First-principles data

1. hexagonal tungsten silicide, -3.6% equibiaxial strain in (0001), other strain components zero: HSE06 calculated smallest direct gap 1.205 eV
2. CdPbTe2 in P-4m2: HSE06 calculated smallest direct gap 1.705 eV
3. trigonal Mo$_2$Se$_3$Te in P3m1, biaxial ε$_∥$ = +2.4%, (0001) plane: PBE+D2 calculated smallest direct gap 0.868 eV [observed: Mo2Se3Te (alloy, P63/mmc): optical gap = 1.42 eV (1 layer, photoluminescence peak)]
4. trigonal Ge$_3$Si in P3m1, biaxial ε$_∥$ = -3%, (0001) plane: B3PW91 calculated smallest direct gap 1.618 eV
5. ScInN2 in C2/m, -1.5% biaxial strain in the (001) plane: r²SCAN calculated smallest direct gap 2.014 eV
6. orthorhombic Zn$_5$SSe$_2$Te$_2$ in Imm2, uniaxial [100] strain of -1.6%: r²SCAN calculated smallest direct gap 1.467 eV
7. θ-Al2O3 in C2/m, +2.25% shear strain between [001] and [010]: HSE06+D3(BJ) calculated smallest direct gap 6.564 eV [observed: unstrained Al2O3 (alpha (corundum), R-3c): optical gap = 8.7 eV (optical absorption)]
8. CaSb2O6 in P-31m, on the lattice of PbSb2O6: HSE06@PBE calculated smallest direct gap 4.655 eV
9. monoclinic HfSi$_3$O$_8$ in C2: HSE06@PBE calculated smallest direct gap 6.896 eV
10. monoclinic MgCdZn$_2$Se$_4$ in Pm: PBE0 calculated smallest direct gap 2.823 eV
11. C40 moly disilicide: PBE (remark: doubtful: the gap is so narrow that the bands may be crossed or inverted) calculated smallest direct gap 0.503 eV
12. GeSi3O8 in C2, +2% biaxial strain in the (001) plane, other dimensions held: HSE06@PBE calculated smallest direct gap 6.497 eV